{"formula": "ScCu3", "sg": "Pmmn", "xc": "r²SCAN", "atomic volume [Å3/atom]": 13.9}
{"formula": "PdBi", "sg": "P63/mmc", "xc": "r²SCAN", "atomic volume [Å3/atom]": 22.6, "experimental value": "volume = 22.04 Å³/atom (diffraction)"}
{"formula": "BiSbTe2S", "sg": "R3m", "xc": "HSE06+D3", "atomic volume [Å3/atom]": 28.6}
{"formula": "BaTlPb2", "sg": "P4/mmm", "xc": "r²SCAN", "atomic volume [Å3/atom]": 33.3}
{"formula": "Ba2HfS4", "sg": "I4/mmm", "xc": "r2SCAN+rVV10", "atomic volume [Å3/atom]": 27.2}
{"formula": "Ta3Mo", "sg": "Fm-3m", "xc": "r²SCAN", "atomic volume [Å3/atom]": 17.3}
{"formula": "YMoF6", "sg": "R-3", "xc": "r2SCANh", "atomic volume [Å3/atom]": 18.6}
{"formula": "AuInSe2", "sg": "I-42d", "xc": "r²SCAN", "atomic volume [Å3/atom]": 27.6}
{"formula": "Ca2Pd3Sb4", "sg": "I4/mmm", "xc": "r²SCAN", "atomic volume [Å3/atom]": 23.5}
{"formula": "Hf2GeN", "sg": "P63/mmc", "xc": "r²SCAN", "atomic volume [Å3/atom]": 15.2}
{"formula": "Ag4Zn3", "sg": "I4/mmm", "xc": "r²SCAN", "atomic volume [Å3/atom]": 15.8}
{"formula": "NaCu3O2", "sg": "Ibam", "xc": "r2SCAN+U", "atomic volume [Å3/atom]": 12.8}